First-principles data

| Compound | Symmetry | Case | Functional | Remark | Result | experiment |
|---|---|---|---|---|---|---|
| Cu3CdO4 | P3m1 | - | PW91 | - | calculated E_g 0.00 eV | - |
| InF3 | Pm-3m | - | PET-MAD-S 1.6 (machine-learned potential) | - | ΔH_f -2.80 eV atom⁻¹ | InF3 (R-3c): formation enthalpy -1189.9 kJ/mol (298 K) |
| α-Co | P6_3/mmc | -1.2% (0001) biaxial strain | PET-OMat-S (machine-learned potential) | - | atomic volume 10.6 Å^3/atom | unstrained Co (P63/mmc): volume 11.08 Å³/atom (diffraction) |
| Sr2Ta2O7 | Fd-3m | - | DFT (PBE) | - | calculated E_g 1.64 eV | Sr2Ta2O7 (Cmcm): band gap 4.6 eV (powder) |
| MoWSTe3 | P3m1 | +2% equibiaxial strain in (0001), other strain components zero | rev-vdW-DF2 | - | calculated E_g 0.00 eV | - |
| V2O2ClBr | - | sheet, +2.4% biaxial strain in its plane | DFT (PBE) | - | total magnetic moment per atom 0.67 μ_B/atom | - |
| WZrB4 | P-6m2 | fixed NbWB4 cell | DFT (PBE) | - | density of states within about 0.4 eV of the Fermi energy 0.185 states/eV per atom | - |
| AlIn3Sc2N6 | Fmmm | Fmmm site ordering, fraction of unlike pairs = 67% | r2SCAN meta-GGA | doubtful | hole conductivity effective mass (directional harmonic mean) 0.597 m₀ | - |
| MoWZr2S8 | Pm | +3% (001) biaxial strain | DFT-LDA | - | density of states within about 0.4 eV of the Fermi energy 0.594 states/eV per atom | - |
| In3GaP3Sb | Pm | -0.5% uniaxial strain along [010] | DFT (PBEsol) | - | lattice parameter a 7.281 Å; lattice constant b 4.157 Å; lattice constant c 7.319 Å; density ρ 5.001 g/cm³; average nearest-neighbor distance 2.500 Å; shortest P nearest-neighbour distance 2.407 Å | - |
| L10 CuAu | - | -1% (001) biaxial strain | DFT-LDA | - | density of states within about 0.2 eV of the Fermi energy 0.242 states/eV per atom; mean in-plane normal stress in the tension-positive convention -1.949 GPa | - |
| MgZnPI | P3m1 | at 8 GPa | DFT (PBE) | - | calculated minimum direct band gap 1.171 eV | - |
| Ga4CuRu | Pmmm | +0.75% (001) biaxial strain | DFT-LDA | - | lattice parameter a 3.164 Å; lattice constant b 4.373 Å; lattice constant c 6.529 Å; density ρ 8.152 g/cm³; average nearest-neighbor distance 2.519 Å; shortest Cu nearest-neighbour distance 2.518 Å | - |
| VAlGe2 | R3m | - | revPBE | - | ΔH_f 0.15 eV atom⁻¹ | - |
| CaMo6S8 | R-3 | - | DFT (PBEsol) | - | ΔH_f -0.99 eV atom⁻¹ | - |
| FeMnLa2Si2 | P-4m2 | - | SevenNet-l3i5 (machine-learned potential) | - | atomic volume 19.8 Å^3/atom | - |